Simulation summary

Within r2SCAN meta-GGA, orthorhombic manganese aluminum germanide (MnAlGe) (Pmmn) (udud magnetic order) is found to have a magnetic moment of 0.0 μB/atom. In the lab, MnAlGe (P4/nmm) shows a net moment of 0.567 μB/atom (extrapolated to 0 K, by magnetisation measurements, on a single crystal).

Within PBEsol+SOC, cubic Co3CuO (Pm-3m) is found to have a magnetic moment of 0.8 μB/atom.

Within HSE06 hybrid DFT, orthorhombic CoPt2Cu3 (Pmmm) is found to have a magnetic moment of 0.4 μB/atom.

Within PBEsol+SOC, tetragonal PrRhNiSnSb (P4/nmm) is found to have a magnetic moment of 0.4 μB/atom.

Fe2CdSi (P4/mmm) was studied in DFT (PBEsol), where its magnetic moment equals 0.5 μB/atom.

tetragonal MgMnSe2 (P-4m2) ((001) in-plane biaxial strain of +1%) was studied in AM05, where its magnetic moment equals 1.2 μB/atom.

Within GAM, Cu3Au-type Mn3Ge ((111) biaxial strain, ε_∥ = +1.6%, ε_⊥ = 0) is found to have a magnetic moment of 2.8 μB/atom. Experiment gives unstrained Mn3Ge (D0_22, I4/mmm) a saturation moment per atom of 0.23 μB (298 K, composition Mn3.4Ge).

tetragonal LaVMnP2 (I-4m2) was studied in HSE06 hybrid DFT (remark: doubtful), where its magnetic moment equals 0.3 μB/atom.

Fe5Ir (P4/mmm) was studied in DFT-LDA, where its magnetic moment equals 1.8 μB/atom.

CaRuO4 (I41/a) was studied in HSE06 hybrid DFT (remark: not the ground state), where its magnetic moment equals 0.3 μB/atom.

A nanosheet of VPtSe2Te2 was studied in r2SCAN meta-GGA, where its magnetic moment equals 0.2 μB/atom.

tetragonal Cs2Eu2PAs (P4mm) was studied in HSE06 hybrid DFT, where its magnetic moment equals 2.3 μB/atom.